Simulation summary

Crystal  Symmetry  Case  lab value  Method  Remark  Result
GeHfO<sub>4</sub>  I4<sub>1</sub>/a  (101)-oriented surface, film thickness 4.4 Å  -  vdW-DF3-opt1  doubtful: it includes the strain energy of another functional's geometry  surface formation energy 1.4 J/m^2
FeW<sub>3</sub>  Fm-3m  -  -  PET-OMat-S (machine-learned potential)  -  incompressibility 241 GPa
Pd2Au3In8  Cmmm  (100) surface, 9.2 Å film  -  HSE06 hybrid DFT  -  theoretical energy band gap 0.0 eV
Cd<sub>2</sub>MnO<sub>6</sub>Sb  C2/m  Hg dopant on a Cd site, 1/8 substitution  -  r2SCAN meta-GGA  not the ground state  cell length a 9.586 Å; unit-cell parameter b 5.430 Å; unit-cell parameter c 5.301 Å; mean distance between the dopant and its 5 nearest neighbours 2.368 Å; relative change in mean atomic volume 0.358 %
MoN<sub>16</sub>Pt<sub>7</sub>  P-1  pair in the far arrangement  -  r2SCAN meta-GGA  doubtful  pair association energy (negative favors association) 0.032 eV
Ga<sub>5</sub>PtRh<sub>4</sub>  P4/mmm  (101)-oriented surface, film thickness 8.6 Å  -  optB88-vdW  -  workfunction 4.1 eV
BaGaGe  P6<sub>3</sub>/mmc  Si dopant on a Ge site, 6.25% Si doping  -  DFT (PBEsol)  -  D(E) averaged from about 0.4 eV below to about 0.4 eV above E<sub>F</sub> 0.470 states/eV per atom
IrTa<sub>8</sub>  I4/mmm  (110)-oriented surface, film thickness 20.5 Å  -  DFT (PBEsol)  -  surface formation energy 2.9 J/m^2
Au2SnSb  R3m  (11-20) surface, 10.3 Å film  -  vdW-DF-cx  doubtful  D(E) averaged from about 0.2 eV below to about 0.2 eV above E<sub>F</sub> 0.375 states/eV per atom
Ga<sub>3</sub>NPSb  Cm  (010)-oriented surface, film thickness 5.6 Å  -  HSE06 hybrid DFT  doubtful: it includes the strain energy of another functional's geometry  surface formation energy 0.6 J/m^2
CuGaY<sub>2</sub>  Fm-3m  (110)-oriented surface, film thickness 12.3 Å  -  r2SCAN meta-GGA  -  surface formation energy 1.1 J/m^2
GeIrMg  P4/nmm  -  -  HSE06 hybrid DFT  -  theoretical energy band gap 0.0 eV
Cd4SnSe5  I4/mmm  -  -  EV93  -  theoretical energy band gap 0.0 eV
ordered Sr<sub>4</sub>As<sub>0.5</sub>P<sub>2.5</sub>  I-4  neutral interstitial H, 28 atoms per supercell  -  r2SCAN meta-GGA  -  largest displacement of a host atom 0.124 Å
C<sub>4</sub>HfZr<sub>4</sub>  I4/m  neutral missing Zr atom, 36 atoms per supercell  -  MS-PBEl  -  D(E) averaged from about 0.4 eV below to about 0.4 eV above E<sub>F</sub> 0.292 states/eV per atom
Ag<sub>2</sub>HgSe<sub>4</sub>Sn  Pmn2<sub>1</sub>  -  -  SCAN  doubtful: it includes the strain energy of another functional's geometry  formation enthalpy -0.2 eV/atom
TiAu3Zn3  R-3  -  -  r2SCAN meta-GGA  -  net spin moment 0.1 μB/atom
Cs<sub>4</sub>O<sub>4</sub>Rh  I4/m  (100)-oriented surface, film thickness 4.3 Å  -  HSE06 hybrid DFT  not the ground state  maximum site-projected spin moment 1.505 μ_B
CoFePt  Imm2  (100)-oriented surface, film thickness 6.6 Å  -  DFT (PBEsol)  -  workfunction 4.6 eV
As<sub>7</sub>B<sub>3</sub>Ga<sub>4</sub>  Cm  -  -  r2SCAN meta-GGA  -  cell length a 6.485 Å; unit-cell parameter b 3.744 Å; unit-cell parameter c 21.79 Å
Ba<sub>3</sub>S<sub>2</sub>Se<sub>2</sub>Sr<sub>3</sub>Te<sub>2</sub>  P2/m  -  -  HSE06 hybrid DFT  doubtful: it includes the strain energy of another functional's geometry  ΔE<sub>mix</sub> vs. P2/m Ba<sub>3</sub>STeSe and P2/m Sr<sub>3</sub>STeSe 35.30 meV/atom
CuBiO3  Pnma  (100) surface, 9.9 Å film  -  r2SCAN meta-GGA  -  D(E) averaged from about 0.2 eV below to about 0.2 eV above E<sub>F</sub> 0.466 states/eV per atom
Pt3Al  P4/mbm  Hf substituting for Al, 1 in 8  -  OFR2  doubtful: it includes the strain energy of another functional's geometry  energy of substitution -1.4 eV
ordered PbS<sub>0.2</sub>Te<sub>0.8</sub>  C2/m  (110)-oriented surface, film thickness 8.5 Å  -  r2SCAN meta-GGA  -  surface formation energy 0.3 J/m^2
YRuAl11  P-1  neutral Al vacancy (next to 9 Al, 1 Ru and 2 Y), 26-atom cell  -  r²SCAN+SOC  -  D(E) averaged from about 0.4 eV below to about 0.4 eV above E<sub>F</sub> 0.369 states/eV per atom
KCrS2O8  P-3  F substituting for O (4-fold site), 1 in 24  -  DFT (PBEsol)  -  net μ<sub>spin</sub> per cell 10 μ_B; maximum site-projected spin moment 2.731 μ_B
BrClSn  Pnma  neutral Br on the Cl site, 24 atoms per supercell  -  r²SCAN+rVV10  -  mean outward relaxation of the nearest neighbours around the defect 0.085 Å; largest displacement of a host atom 0.092 Å
RuCaSrBaO6  F-43m, No. 216  -  -  HSEsol  not the ground state  net spin moment 0.2 μB/atom
AgCdInSe<sub>3</sub>  Cm  (010)-oriented surface, film thickness 10.7 Å  -  PBEsol+D3  -  conduction band minimum below the vacuum level 4.6 eV
CeCoGe  P4/nmm  -  volume 19.90 Å³/atom (diffraction)  DFT (PBEsol)  -  cell volume per atom 18 Å³ per atom
GaInSeTe  -  Pb dopant on an In site in a sheet, 1/9 substitution  -  HSE06 hybrid DFT  doubtful  conduction band minimum below the vacuum level 4.3 eV
Rh<sub>3</sub>Sn  P6<sub>3</sub>/mmc  (10-10)-oriented surface, film thickness 14.5 Å  -  DFT (PBEsol)  -  workfunction 4.7 eV